First-principles data

LaCuOSe [P4/nmm, tetragonal] by r²SCAN + SOC → σa/τ (undoped, 900 K) 0.00014 ×10¹⁸ per Ω m s, σc/τ (undoped, 900 K) 1.4e-05 ×10¹⁸ per Ω m s
Ba2HoSbO6 [Fm-3m], holes by hybrid DFT (HSE06) → S (900 K, doping 1e+18 cm⁻³) 845 μV/K, S (900 K, doping 1e+19 cm⁻³) 647 μV/K, S (900 K, doping 1e+20 cm⁻³) 449 μV/K, S (900 K, doping 1e+21 cm⁻³) 250 μV/K
rhombohedral GaF3, hole carriers by HSE06 + SOC (remark: The holes are so heavy that they may hop rather than move in bands, which the calculation assumes) → S (300 K, doping 1e+18 cm⁻³) 858 μV/K, S (300 K, doping 1e+19 cm⁻³) 660 μV/K, S (300 K, doping 1e+20 cm⁻³) 462 μV/K, S (300 K, doping 1e+21 cm⁻³) 266 μV/K
Ca2AlMoO6 [P21/c, monoclinic] by r²SCAN+U and HSE06 → electronic dielectric constant 4.54, ε0 − ε∞ 18.4, index of refraction (n) 2.13, birefringence 0.030, sub-bandgap reflectance 0.131, clamped-ion polarisability 14.1 Å³ per formula unit
rhombohedral GeTe by r²SCAN+rVV10 → specific heat c at T = 300 K 0.246 J/g·K
Fe15O16 [P1] by r²SCAN+U → formation enthalpy -1.43 eV atom⁻¹
YIn2AlS6 [C2/c, monoclinic], at 300 K by r²SCAN+rVV10 → median free path of the heat carriers 33 nm, κ-weighted median phonon speed 2.0 km s⁻¹, median heat-carrier lifetime 15 ps
KI [Fm-3m, cubic], hole carriers by HSE06 + SOC → S (300 K, doping 1e+18 cm⁻³) 607 μV/K, S (300 K, doping 1e+19 cm⁻³) 409 μV/K, S (300 K, doping 1e+20 cm⁻³) 219 μV/K, S (300 K, doping 1e+21 cm⁻³) 74 μV/K
KFe(HPO3)2 [P63mc, hexagonal] by r²SCAN+U → vibrational free energy at 50 K 114 meV per atom, vibrational free energy at 100 K 112 meV per atom, vibrational free energy at 200 K 103 meV per atom, vibrational free energy at 298 K 88 meV per atom, vibrational free energy at 600 K 12 meV per atom, vibrational free energy at 1000 K -136 meV per atom
ScAsO3 [R3m], at 600 K by DFT (r2SCAN) → κL,a 6.0 W m-1 K-1, κph ∥ b 6.0 W m-1 K-1, phonon thermal conductivity parallel to c 4.3 W m-1 K-1
YVSe4 [P-1, triclinic] by r²SCAN+rVV10 → r.m.s. amplitude of vibration of yttrium parallel to the a axis at 298 K 0.107 Å, rms displacement of Y along the b axis at 298 K 0.126 Å, rms thermal displacement of Y atoms parallel to c at 298 K 0.144 Å, r.m.s. amplitude of vibration of vanadium parallel to the a axis at 298 K 0.107 Å, rms displacement of V along the b axis at 298 K 0.118 Å, rms thermal displacement of V atoms parallel to c at 298 K 0.129 Å
MgCr2SnSe6 [R3, rhombohedral] by r²SCAN and HSE06 → elastic stiffness C11 124 GPa, elastic stiffness C12 49.1 GPa, elastic stiffness C13 48.1 GPa, elastic stiffness C33 109 GPa, elastic stiffness C44 42.3 GPa, elastic stiffness C14 -5.7 GPa
SrMn(BO3)2 [R-3] by r²SCAN+U → mean on-site interatomic force constant (IFC) for Sr 108 N/m, mean on-site interatomic force constant (IFC) for Mn 478 N/m, mean on-site interatomic force constant (IFC) for B 592 N/m, mean on-site interatomic force constant (IFC) for O 335 N/m
SrMg2Sb2 [P-3m1, trigonal], conduction electrons by r²SCAN + SOC → S (300 K, doping 1e+18 cm⁻³) -512 μV/K, S (300 K, doping 1e+19 cm⁻³) -316 μV/K, S (300 K, doping 1e+20 cm⁻³) -139 μV/K, S (300 K, doping 1e+21 cm⁻³) -35 μV/K
SrY2F8 [C2/m, monoclinic], hole carriers by HSE06 + SOC (remark: The holes are so heavy that they may hop rather than move in bands, which the calculation assumes) → S (300 K, doping 1e+18 cm⁻³) 752 μV/K, S (300 K, doping 1e+19 cm⁻³) 554 μV/K, S (300 K, doping 1e+20 cm⁻³) 358 μV/K, S (300 K, doping 1e+21 cm⁻³) 170 μV/K
Cs4CuAgAs2 [C2/m] by r²SCAN+rVV10 → constant-volume specific heat (Cv, 298 K) 0.229 J/g·K
Ti2Sn3O10 [Cmm2], at 600 K by DFT (r2SCAN) → intragranular κ_lat along the a axis (grain size 100 nm) 3.0 W m-1 K-1, κL along b in a single 100 nm grain 2.8 W m-1 K-1, lattice thermal conductivity along the c axis within a single 100 nm grain 2.9 W m-1 K-1
Al3BN4 [Cm, monoclinic], conduction electrons by HSE06 + SOC → S (300 K, doping 1e+18 cm⁻³) -426 μV/K, S (300 K, doping 1e+19 cm⁻³) -235 μV/K, S (300 K, doping 1e+20 cm⁻³) -101 μV/K, S (300 K, doping 1e+21 cm⁻³) -42 μV/K
LaCoPO [P4/nmm] by DFT-PBEsol → resistivity ρ at 300 K 28.0 micro-ohm cm [experimental value: resistivity 250 μΩ cm (polycrystal, 60% dense, 300 K, four-probe)]
YScW2N6 [C2/c, monoclinic], hole carriers by HSE06 + SOC → S (300 K, doping 1e+18 cm⁻³) 552 μV/K, S (300 K, doping 1e+19 cm⁻³) 355 μV/K, S (300 K, doping 1e+20 cm⁻³) 172 μV/K, S (300 K, doping 1e+21 cm⁻³) 53 μV/K
BaSiO3 [C2/c, monoclinic] by DFT (r2SCAN) → αe 2.98, conduction-band polaron binding energy 147 meV, electron polaron mass 0.89 mₑ, hole–LO-phonon Fröhlich coupling αh 15.4, effective LO phonon energy ħω_LO 47 meV
RbCdBr3 [Pnma, orthorhombic] by r²SCAN+rVV10 → average phonon frequency of the Rb atoms 73 cm⁻¹, average phonon frequency of the Cd atoms 93 cm⁻¹, average phonon frequency of the Br atoms 98 cm⁻¹
pyrochlore Y2Pt2O7 by DFT (r2SCAN) → frequency of the highest phonon mode 700 cm⁻¹, phonon band centre 378 cm⁻¹, Debye temperature from the mean lattice vibrational frequency 725 K, max. phononic bandgap width 19 cm⁻¹, zero-point vibrational energy 70.3 meV per atom, constant-volume specific heat (Cv, 298 K) 0.300 J/g·K
distorted inverse spinel LiCuVO4 by hybrid DFT (HSE06) → electronic dielectric constant 4.24, index of refraction (n) 2.06, birefringence 0.214, sub-bandgap reflectance 0.120, clamped-ion polarisability 8.78 Å³ per formula unit